First-principles data

| Compound | Space group | Case | Theory | Computed Eg (direct) [eV] | experiment |
|---|---|---|---|---|---|
| SrSe | Fm-3m | on the lattice of SrTe | HSE06@PBE | 2.921 | unstrained SrSe (phase not stated): smallest direct gap 4.47 eV (2 K, at X) |
| MgSiO3 | Cm | -0.75% biaxial strain in the (100) plane | PBE+D3 | 1.404 | unstrained MgSiO3 (enstatite, Pbca): band gap 8.8 eV (300 K, normal-incidence specular reflectance) |
| Al₂TaNbO₈ | Cm, no. 8 | - | PBE0@PBE | 6.656 | - |
| IrPS | Pmn2₁, no. 31 | - | HSE06@PBE | 2.600 | - |
| rock-salt BaTe | Fm-3m | - | PBE0 | 3.470 | - |
| Zn₄GeSiO₈ | I-4, no. 82 | - | PBE | 2.524 | - |
| fluorite calcium fluoride | - | at p = 2.5 GPa | PBE0@PBE | 10.81 | CaF2 (Fm-3m) at ambient pressure: smallest direct gap 12.1 eV (far-UV reflectance) |
| rock-salt magnesium sulphide | - | -1% strain applied along the [001] axis | GW (G0W0@PBE) | 5.287 | - |